Calculated properties

formula & symmetry & case & method & remark & result & experimental value \\
\hline
CdZn3Se4 & Pm & - & DFT (PBEsol) & - & average volume per atom 23.7 Å³ per atom & - \\
ordered CdBr$_{1.25}$Cl$_{0.75}$ & Pm, No. 6 & - & r2SCAN+D3(BJ) & - & directional harmonic mean hole mass ⟨1/m$_{h}$*⟩⁻¹ 1.586 m_0; ω$_{max}$(Γ) of the simulation cell 219.0 1/cm; ΔH$_{mix}$ relative to CdBr$_{2}$ (R$\bar{3}$m) and CdCl$_{2}$ (R$\bar{3}$m) 3.233 meV per atom & - \\
RbNaPdC$_{2}$ & P3m1, No. 156 & - & DFT (PBEsol) & doubtful & directional harmonic mean hole mass ⟨1/m$_{h}$*⟩⁻¹ 0.751 m_0 & - \\
MgInCl3 & Pm-3m & - & AM05 & - & average volume per atom 24.6 Å³ per atom & - \\
zinc blende HgS & - & - & PET-MAD-S 1.6+D3(BJ) (machine-learned potential) & - & average volume per atom 25.7 Å³ per atom & volume 25.05 Å³/atom (diffraction) \\
MoCo$_{5}$RhGa & Pmmm, No. 47 & - & PBEsol+SOC & - & density of states within about 0.4 eV of the Fermi energy 1.257 states/eV per atom; highest spin magnetic moment among all atomic sites 0.916 μB; maximum absolute local orbital moment 0.054 μB & - \\
NbMoPt$_{4}$ & Pmmm, No. 47 & - & PET-MAD-S 1.6 (machine-learned potential) & - & E$_{f}$ -0.57 eV atom⁻¹ & - \\
CdIn$_{2}$SiO$_{6}$ & R3, No. 146 & - & DFT (PBEsol) & - & conduction-band effective mass 0.20 m_0 & - \\
MgSnTe$_{2}$ & P3m1, No. 156 & - & DFT (PBEsol) & - & lowest optical phonon frequency at Γ (imaginary shown as negative) 46.97 1/cm; mean high-frequency relative permittivity 11.73; static refractive index n(0) averaged over directions 3.426 & - \\
H$_{5}$NI$_{2}$ & Imm2, No. 44 & - & rVV10 & - & average volume per atom 19.3 Å³ per atom & - \\
CsAg$_{2}$Br$_{3}$ & Immm, No. 71 & on the lattice of CsAg2Cl3 & r2SCAN+D3(BJ)-ATM+SOC & - & computed smallest valence-to-conduction band gap at the same k-point 2.646 eV & - \\
Hf3NbPd8 & Immm & - & DFT (PBEsol) & - & E$_{f}$ -0.71 eV atom⁻¹ & - \\